Calculated properties

AgAlS2 [P3m1] (-1% axial strain in the [1-100] direction) was studied in PBE0@PBE, where its calculated bandgap equals 3.50 eV. In the lab, unstrained AgAlS2 (chalcopyrite, I-42d) shows a band gap of 3.13 eV.
Within PBE, NaMn2InSe4 [I-42m] is found to have a directionally averaged hole effective mass (harmonic mean) of 1.626 mₑ and a maximum atom-resolved spin moment of 4.045 μ_B.
Within PBEsol, N2NbZr [P4/mmm] is found to have a cell parameter a of 3.157 angstrom, a c-axis lattice parameter of 4.463 angstrom, a ρ of 7.921 g/cm3, a mean distance to the closest neighbouring atom of 2.232 angstrom, a d_min(Zr–first shell) of 2.232 angstrom and a longest Zr bond length in the first coordination shell of 2.232 angstrom.
chalcopyrite BeN2Si (+0.8% axial strain in the [001] direction) was studied in mBJ (remark: doubtful), where its directionally averaged hole effective mass (harmonic mean) equals 0.793 mₑ.
Within PBEsol, CsLiO [P63/mmc] is found to have a me* of 0.46 mₑ.
Within PET-MAD-S 1.6 (machine-learned potential), perovskite F3KMg [Pm-3m] is found to have a Hill shear modulus of 53.36 GPa, a modulus of elasticity (Hill average) of 131.3 GPa, an elastic stiffness constant C11 of 157.7 GPa, an elastic stiffness constant C12 of 42.88 GPa, an elastic stiffness constant C44 of 50.82 GPa and a Poisson's ratio (Voigt–Reuss–Hill average) of 0.230. As measured, it has a shear modulus of 48.8 GPa, a C11 of 138.5 GPa (298 K, ultrasonic pulse superposition), a C12 of 44.1 GPa (298 K, ultrasonic pulse superposition), a C44 of 50 GPa (298 K, ultrasonic pulse superposition) and a Poisson's ratio of 0.233 (perovskite, single crystal, 293 K, Hill average of single-crystal constants, ultrasonic pulse).
Within PBE, WC-type NNb (+0.5% (0001) biaxial strain) (remark: without LO-TO splitting) is found to have a highest phonon wavenumber at q = 0 (without LO–TO splitting) of 515 cm⁻¹.
Within PBE, CO8Si2Sn [Pmmm] is found to have a ρ of 5.030 g/cm3, a mean distance to the closest neighbouring atom of 1.749 angstrom, a cell parameter a of 2.865 angstrom, a b of 5.847 angstrom, a c-axis lattice parameter of 6.204 angstrom and an average distance from the C site to its 6 nearest neighbors of 1.748 angstrom.
AgLa [Pm-3m] was studied in PBEsol (remark: without LO-TO splitting), where its highest phonon wavenumber at q = 0 (without LO–TO splitting) equals 104 cm⁻¹.
Within PBEsol, ordered Ba0.5Sr0.5Bi3 [P4/mmm] (-1% axial strain in the [100] direction) is found to have a uniaxial stress σ (positive in tension) of -0.227 GPa.
HgTe [F-43m] (at 3 GPa) was studied in HSE06, where its calculated bandgap equals 0.00 eV. Experimentally, HgTe (F-43m) at ambient pressure has a band gap of 0 eV (a semimetal, at an unstated temperature).
rocksalt CdS [Fm-3m] was studied in HSE06, where its calculated bandgap equals 1.24 eV. As measured, CdS (P63mc) has a band gap of 2.4 eV (bulk).
Ga5TiV [Pmc21] (+1% (010) biaxial strain) was studied in PW91, where its density of states within about 0.4 eV of the Fermi energy equals 0.505 states/eV per atom.
Within PBE, ordered Hf0.5Zr0.5ReSi [Amm2] (-1.5% axial strain in the [100] direction) is found to have a density of states within about 0.4 eV of the Fermi energy of 0.253 states/eV per atom, an E_strained − E_unstrained of 2.885 meV per atom and a uniaxial stress σ (positive in tension) of -3.816 GPa.
Within PET-OMat-S (machine-learned potential), Zr6FeTe2 [P-62m] (+3% uniaxial strain along [1-100], other dimensions held) is found to have an E_strained − E_unstrained of 9.406 meV per atom and a uniaxial stress σ (positive in tension) of 4.558 GPa.
HS [F-43m] was studied in r2SCAN+rVV10, where its formation energy from the elements equals 0.84 eV atom⁻¹.
Within non-SCC DFTB (tight binding), C2Si [P3m1] is found to have a lowest zone-centre optic mode frequency (negative when imaginary) of 252.3 cm⁻¹.
C3Hf2Ta [Immm] was studied in PET-OMAD-S (machine-learned potential), where its lowest zone-centre optic mode frequency (negative when imaginary) equals 138.0 cm⁻¹.
CaO4ScY [I4mm] was studied in MACE-MPA-0 (machine-learned potential), where its lowest zone-centre optic mode frequency (negative when imaginary) equals -145.5 cm⁻¹.
hexagonal GaP (uniaxially strained by +2.4% along [11-20], zero transverse strain) was studied in PBEsol, where its me* equals 0.17 mₑ. In experiments on GaP (F-43m), the electron mass is 0.25 m_e (n-type, cyclotron mass, B along [100], pulsed-field cyclotron resonance).
SnGeBi2Te5 [Cm] (+3.6% uniaxial strain along [100], other dimensions held) was studied in PBEsol, where its calculated bandgap equals 0.00 eV.
Within PBE, gamma-N3Nb4 (+0.75% (110) biaxial strain) is found to have an average volume per atom of 12.1 Å³ per atom.
Within r2SCAN, Mo3VS7Se [P3m1] (-1.5% biaxial strain in the (0001) plane) is found to have a density of states within about 0.4 eV of the Fermi energy of 0.105 states/eV per atom, a spin polarization near the Fermi level of -45.05 % and a maximum atom-resolved spin moment of 0.943 μ_B.
Within PBE, InGaSb2 [P3m1] (remark: doubtful) is found to have a Hill shear modulus of 22.39 GPa, a modulus of elasticity (Hill average) of 56.49 GPa, an elastic stiffness constant C11 of 71.16 GPa, an elastic stiffness constant C12 of 26.01 GPa, an elastic stiffness constant C13 of 18.70 GPa and an elastic stiffness constant C33 of 86.15 GPa.